## B$_{36}$RhSc$_{8}$Ti$_{9}$ (R-3m)
r2SCAN results
volume: 9 Å³ per atom

## barium monofluorophosphate (BaPO$_{3}$F) (P2$_{1}$/c)
r2SCAN results
volume: 15 Å³ per atom

## rubidium tetracyanoplatinate (Rb$_{2}$Pt(CN)$_{4}$) (P2$_{1}$/c)
r²SCAN+rVV10 results
volume: 20 Å³ per atom
measured: Rb2Pt(CN)4 (Imma): volume 21.08 Å³/atom (diffraction)

## Ru$_{7}$Sb$_{6}$Th$_{4}$ (Im-3m)
r2SCAN results
volume: 21 Å³ per atom

## Cr$_{8}$F$_{48}$Mo$_{7}$Sn (R-3)
r²SCAN+U results
volume: 13 Å³ per atom

## AlPt$_{15}$Si$_{24}$ (P3m1)
r2SCAN results
volume: 16 Å³ per atom

## N$_{2}$SeZr$_{2}$ (P6$_{3}$/mmc)
r2SCAN results
volume: 15 Å³ per atom

## CaNaO$_{6}$TaTi (Pc)
r2SCAN results
volume: 11 Å³ per atom

## wurtzite magnesium sulfide
r²SCAN+rVV10 results
volume: 23 Å³ per atom
measured: MgS (Fm-3m): volume 17.61 Å³/atom (diffraction)

## molybdenum borocarbide (Mo$_{2}$BC) (Cmcm)
PBEsol results
volume: 10 Å³ per atom

## SnV$_{7}$ (I4/mmm)
r2SCAN results
volume: 14 Å³ per atom

## Cu$_{4}$Ni$_{3}$Zn (C2/m)
r²SCAN+rVV10 results
volume: 11 Å³ per atom

## thallium calcium chloride (TlCaCl$_{3}$) (Cmcm)
r²SCAN+rVV10 results
volume: 28 Å³ per atom

## AgAl5Se8 (F-43m)
r2SCAN results
volume: 22 Å³ per atom

## Ga$_{7}$Li$_{3}$ (R-3m)
r²SCAN+rVV10 results
volume: 17 Å³ per atom

## HfNTi$_{2}$ (C222$_{1}$)
r2SCAN results
volume: 15 Å³ per atom